Calculated properties

| Compound | Space group | Case | lab value | Theory | Remark | Result |
|---|---|---|---|---|---|---|
| NiGe (nickel germanide) | P213, cubic | - | NiGe (Pnma): volume 13.40 Å³/atom (diffraction) | PBE | - | volume 13.3 Å^3/atom |
| Co3PdNi2 | P3m1 | - | - | revPBE | - | volume 12.0 Å^3/atom |
| ordered PtNiSi0.5Ge1.5 | Pm, monoclinic | biaxially strained by -1.5% in the (010) plane | - | r2SCAN | - | DOS within ~0.2 eV of E_F 0.285 states/eV per atom; E(ε) − E(0) 4.106 meV per atom; average of the two in-plane principal stresses (tension taken as positive) -2.929 GPa |
| Ge5SiN8 | F-43m | - | - | PBE | - | computed lowest direct bandgap 1.916 eV |
| ordered Sn0.5Si0.5O2 | R-3m, rhombohedral | - | - | HSE06@PBE | - | computed bandgap 3.51 eV |
| MnZn3SeTe3 | Amm2, orthorhombic | - | - | PBEsol | doubtful | electron effective mass 0.92 m_0 |
| CoTe (cobalt(II) telluride) | P63/mmc, hexagonal | biaxially strained by +0.75% in the (0001) plane | - | PBE | - | volume 17.7 Å^3/atom |
| GaInP2 | P3m1 | - | - | GFN1-xTB (tight binding) | - | volume 24.1 Å^3/atom |